Q: What does GGA-PBE give for N4Si2Zr [No. 6]?
A: The D_calc is 3.881 g/cm³, the mean nearest-neighbor separation is 1.801 Å, the unit-cell parameter a is 7.857 Å, the b lattice parameter is 3.087 Å, the unit-cell edge length c is 7.864 Å and the cell angle beta (conventional cell) is 114.1 °.

Task: estimate the LDA result for an atomically thin sheet of HgPbSe2 (-0.75% biaxial strain in its plane).
Answer: me* 0.07 m_0

Q: What does PET-OMat-S (machine-learned potential) give for Cs2F6LiTi [No. 225] (at 3 GPa)?
A: The volume per atom is 15.5 A^3/atom.

Task: estimate the GGA-PBEsol result for AgCuInIr [No. 47] (-2.25% biaxial strain in the (001) plane).
Answer: volume per atom 15.0 A^3/atom

Q: What does GFN1-xTB (tight binding) give for AlAs3Ga2 [No. 156]?
A: The Voigt–Reuss–Hill shear modulus is 28.55 GPa, the VRH Young's modulus is 73.54 GPa, the isotropic Poisson ratio (VRH) is 0.288, the theoretical Vickers hardness (Hv, empirical model) is 4.311 GPa, the longitudinal sound velocity vl (polycrystalline) is 4.534 km/s and the transverse acoustic velocity vT in polycrystalline form is 2.474 km/s.

Task: estimate the r²SCAN result for ScTaO4 (scandium tantalate) [No. 88].
Answer: volume per atom 11.0 A^3/atom

Task: estimate the rev-vdW-DF2 result for ordered Ga0.75Al0.25N [No. 156] (-0.75% uniaxial strain along [0001]).
Answer: computed minimum direct band gap 2.160 eV
When Ga0.75Al0.25N (alloy, P63mc) is measured, the band gap is 3.95 eV (film, 106 nm, 300 K, spectroscopic ellipsometry).

Task: estimate the GGA-PBEsol result for ReSTe [No. 160] (at 1.5 GPa).
Answer: mean density of states in a window of roughly ±0.2 eV centred on EF 0.715 states/eV per atom and Fermi-surface average of vF 3.391 10⁵ m/s

Task: estimate the PET-OMAD-S (machine-learned potential) result for LuCdAlC2 [P-4m2].
Answer: heat of formation 0.49 eV/atom

Q: What does GGA-PBE give for hcp niobium [No. 194]?
A: The mean density of states in a window of roughly ±0.2 eV centred on EF is 1.336 states/eV per atom and the Fermi-surface average of vF is 5.061 10⁵ m/s.

Task: estimate the GGA-PBEsol result for a sheet of BiSb5Se3Te6 (-0.75% uniaxial strain along a shortest lattice vector).
Answer: energy relative to the unstrained structure 0.352 meV atom⁻¹ and σ2D (uniaxial, tensile positive) -0.489 N/m

Task: estimate the PET-OMat-S (machine-learned potential) result for InNi3 [No. 47].
Answer: lowest zone-center optical phonon frequency (negative if imaginary) 129.5 cm-1

Task: estimate the PW91 result for Nb3O8W [No. 10] (+2% biaxial strain in the (001) plane, other dimensions held).
Answer: mean density of states in a window of roughly ±0.4 eV centred on EF 0.474 states/eV per atom

Q: What does PBE+D3(BJ) give for HfTiF8 [P2]?
A: The heat of formation is -3.44 eV/atom.

Q: What does r²SCAN give for NVZr2 [No. 194]?
A: The mean density of states in a window of roughly ±0.2 eV centred on EF is 0.585 states/eV per atom, the spin polarization around the Fermi energy is -2.71 % and the maximum local spin moment is 1.666 Bohr magnetons.

Task: estimate the r²SCAN result for CdMg3S2Te2 [Cmm2].
Answer: D_calc 3.711 g/cm³, mean nearest-neighbor separation 2.573 Å, unit-cell parameter a 8.630 Å, b lattice parameter 8.661 Å, unit-cell edge length c 6.043 Å and ⟨d⟩ from the Mg site to its 4 NNs 2.624 Å

Task: estimate the GGA-PBEsol result for Sc2Pt8GaSb [R3m] (at 3 GPa).
Answer: ΔV/V -1.782 %

Task: estimate the r²SCAN result for Ba4NbNiO8 [No. 65].
Answer: magnetic moment 0.07 μB per atom

Q: What does GGA-PBEsol give for Au3Cu3SbSn5 [No. 156]?
A: The volume per atom is 20.5 A^3/atom.

Task: estimate the PBEsol+D3 result for LaInN2 [P4/mmm] (at 12 GPa).
Answer: mean density of states in a window of roughly ±0.2 eV centred on EF 0.266 states/eV per atom

Task: estimate the GGA-PBEsol result for CsSnCl3 (cesium tin chloride) [No. 221] (on the lattice of CsGeCl3).
Answer: Voigt–Reuss–Hill shear modulus 15.19 GPa, VRH Young's modulus 41.48 GPa, C11 116.4 GPa, C12 19.06 GPa, C44 5.05 GPa and isotropic Poisson ratio (VRH) 0.366

Task: estimate the GGA-PBE result for ordered Zr0.4Ti0.6N [No. 12] (+2.4% uniaxial strain along [001]).
Answer: mean density of states in a window of roughly ±0.2 eV centred on EF 0.429 states/eV per atom, energy relative to the unstrained structure 6.456 meV atom⁻¹ and longitudinal stress in uniaxial tension (+) or compression (−) 8.184 GPa

Q: What does MACE-MPA-0 (machine-learned potential) give for Al2CoNi2Ti [No. 38]?
A: The volume per atom is 12.4 A^3/atom.

Task: estimate the LDA result for CaClMoS2 [No. 119] (-3% uniaxial strain along [100]).
Answer: unit-cell edge length c 15.68 Å, D_calc 3.480 g/cm³, mean nearest-neighbor separation 2.426 Å, distance from sulfur to the closest atom in its first coordination shell 2.253 Å, maximum first-shell bond length around sulfur 2.264 Å and mean strain normal to the load axis 0.910 %

Task: estimate the rVV10 result for CdHg4Te5 [R3m] (remark: doubtful: it includes the strain energy of another functional's geometry).
Answer: heat of formation -0.08 eV/atom

Q: What does MACE-MPA-0 (machine-learned potential) give for B3CrNi2 [No. 38]?
A: The compression modulus is 237 GPa.

Q: What does HSE06@PBE give for monoclinic zirconia [No. 14] (+3% biaxial strain in the (001) plane, other dimensions held)?
A: The computed minimum direct band gap is 5.569 eV.
Experimentally, unstrained ZrO2 (monoclinic, P21/c) has a smallest direct gap of 5.3 eV (electron energy loss spectroscopy).

Task: estimate the r²SCAN result for AgCaF6Fe [No. 163].
Answer: magnetic moment 0.56 μB per atom

Task: estimate the SevenNet-l3i5 (machine-learned potential) result for ordered ScGa0.5Al0.5O3 [No. 146].
Answer: lowest zone-center optical phonon frequency (negative if imaginary) 165.0 cm-1

Task: estimate the LDA (VWN) result for FePd (iron palladium) [No. 166] (at 3 GPa).
Answer: mean density of states in a window of roughly ±0.2 eV centred on EF 0.825 states/eV per atom, Fermi-surface average of vF 4.009 10⁵ m/s, spin polarization around the Fermi energy -64.29 % and maximum local spin moment 2.834 Bohr magnetons
Experimentally, FePd (CuAuI type, P4/mmm) at ambient pressure has an ordered moment of 2.85 μB (for Fe).

Task: estimate the PET-OMAD-S (machine-learned potential) result for an atomically thin sheet of SSb2Te2 (-1.2% biaxial strain in its plane).
Answer: energy relative to the unstrained structure 1.311 meV atom⁻¹ and mean in-plane stress (σxx + σyy)/2 (negative in compression) -0.620 N/m

Q: What does r²SCAN+rVV10 give for ZrMoN2 [P-3m1] (+1% biaxial strain in the (11-20) plane) (remark: doubtful)?
A: The Fermi-surface average of vF is 3.605 10⁵ m/s.